Al2 As1 Ga2 N3 in P3m1, no. 156 was studied in PBE, where its volume per atom equals 14 Å³ per atom.
GaAlAsSb in P3m1 was studied in PBEsol, where its volume per atom equals 26 Å³ per atom.
Within MACE-MPA-0+D3(BJ) (machine-learned potential), NaSrIn3P4 in P-43m is found to have a Hill shear modulus of 10.67 GPa, a Hill Young's modulus EH of 29.99 GPa, an elastic constant C11 of 69.64 GPa, an elastic constant C12 of 44.39 GPa, an elastic constant C44 of 9.53 GPa and a ν_VRH of 0.405.
Within MACE-MPA-0+D3(BJ) (machine-learned potential), ZnSiN2 in R3m is found to have a formation energy from the elements of -0.6 eV/atom.
Measurements on ZnS (F-43m) find a bulk modulus of 76.6 GPa (β). Within Stillinger-Weber (force field), zinc-blende ZnS in F-43m is found to have a bulk modulus B0 of 79 GPa.
A sheet of Bi2Te3 was studied in PBEsol, where its a-axis length equals 4.338 Å, its average nearest-neighbor distance equals 3.076 Å and its geometric thickness (center to center of the outermost atoms) equals 7.502 Å.
Cd1 Hg1 Mg2 Te4 in Cm, no. 8 (biaxially strained by +1.5% in the (001) plane) was studied in RPBE, where its volume per atom equals 38 Å³ per atom.
Al1 Lu1 O7 Si2 in C2/c, no. 15 was studied in SevenNet-l3i5 (machine-learned potential) (remark: without LO-TO splitting), where its ω_max(Γ) equals 1128 cm-1.
Within r2SCAN, wurtzite SiGe in P63mc is found to have a calculated min. direct gap of 0.783 eV.
tetradymite-type Sb2SeTe2 was studied in LDA, where its formation energy from the elements equals -0.2 eV/atom.
Cd3 Mg1 S2 Se2 in Amm2, no. 38 was studied in PBE+D3(BJ), where its hole effective mass mh* harmonically averaged over directions equals 0.311 m_e.
Within PBEsol, Al3 Ga2 In1 N6 in P3m1, no. 156 (strained +1.12% in shear between [1-100] and [0001]) is found to have an average nearest-neighbor distance of 1.926 Å, a minimum first-shell distance around Ga of 1.927 Å and a distance from Ga to its farthest first-shell neighbor of 1.961 Å.
Within PBEsol, Mo2 Si8 Ta1 W1 in Cmm2, no. 35 (at a pressure of 3 GPa) is found to have a volume per atom of 13 Å³ per atom.
Mn1 Mo3 Nb1 Ta1 in R3m, no. 160 (same cell size and shape as TaNbV3Mn) was studied in PBE, where its density of states N(E) averaged over approximately EF ± 0.2 eV equals 1.268 states/eV per atom.
Within PBEsol, As1 S1 Se2 Tl3 in Cm, no. 8 (at a pressure of 4 GPa) is found to have a calculated bandgap of 0.0 eV.
Experimentally, ZrO2 (P42/nmc) has a density of 6.05 g/cm³ (tetragonal, ceramic, Y2O3-stabilised (Y-TZP)) and a = 3.599, c = 5.159 Å (powder X-ray diffraction). Within r2SCAN, tetragonal ZrO2 is found to have a density ρ of 6.035 g/cc, an average nearest-neighbor distance of 2.074 Å, an a-axis length of 3.601 Å, a cell parameter along the c axis of 5.228 Å and a minimum nearest-neighbour distance for Zr of 2.074 Å.
Within PBEsol, Ba1 Ca1 Nb2 O6 in P4/mmm, no. 123 (same cell size and shape as SrCaNb2O6) (remark: doubtful) is found to have a density of states N(E) averaged over approximately EF ± 0.2 eV of 0.239 states/eV per atom.
Within r2SCAN+D3(BJ), Si2 Ti1 in Immm, no. 71 is found to have a total DOS at the Fermi energy of 0.401 states/eV per atom and an average Fermi velocity of 6.857 10⁵ m/s.
Experimentally, Ag (Fm-3m) has a bulk modulus of 100 GPa (approximate value). 2H-Ag was studied in GFN1-xTB (tight binding), where its bulk modulus B0 equals 112 GPa.
Within LDA, Cr1 N2 Ta1 in P-3m1, no. 164 (same cell size and shape as TaMoN2) is found to have a calculated bandgap of 0.0 eV.
Fe2SiP in Pmc21 (no spin) was studied in r2SCAN, where its density of states N(E) averaged over approximately EF ± 0.2 eV equals 0.511 states/eV per atom.
Cu2ScGaO4 in P-3m1 was studied in PBEsol, where its average electron effective mass equals 0.47 m_e.
In1 Ni2 Sc4 Zr2 in Immm, no. 71 was studied in PBE, where its volume per atom equals 20 Å³ per atom.
Ti7 V1 in P-6m2, no. 187 (biaxially strained by -1% in the (0001) plane) was studied in PBEsol, where its volume per atom equals 16 Å³ per atom.
Within PBEsol, TiTaRuCo5 in Pmm2 (+1% biaxial strain in the (100) plane) is found to have a calculated bandgap of 0.0 eV.
A 2D sheet of Hf1 S6 Zr2 (+3% in-plane uniaxial strain perpendicular to the shortest lattice vector, other dimensions fixed) was studied in PBE, where its EA equals 5.3 eV.
Ge3 Nb1 Si3 W2 in I4mm, no. 107 (biaxially strained by +1% in the (100) plane) was studied in PET-OMAD-S (machine-learned potential), where its energy difference ΔE with respect to the unstrained lattice equals 3.336 meV atom⁻¹ and its ⟨σ∥⟩ (tension positive) equals 3.620 GPa.
RuAl2B6 in R-3m was studied in PBE, where its a-axis length equals 5.212 Å, its cell parameter along the c axis equals 9.880 Å, its density ρ equals 4.713 g/cc and its average nearest-neighbor distance equals 1.953 Å.
Bi1 K2 Nb1 O6 in Fm-3m, no. 225 was studied in HSE06@PBE, where its calculated bandgap equals 2.1 eV.
Within PBE, Ba2CrMnO6 in P-3m1 (+1% biaxial strain in the (0001) plane) is found to have a lattice strain perpendicular to the (0001) planes of -0.229 %.
Within MACE-MPA-0 (machine-learned potential), KLaZr2O6 in I-42m (+3% biaxial strain in the (100) plane) is found to have a volume per atom of 15 Å³ per atom.
N5 Nb4 V1 in I4/mmm, no. 139 was studied in optB86b-vdW, where its total magnetic moment per atom equals 0.1 μB/atom.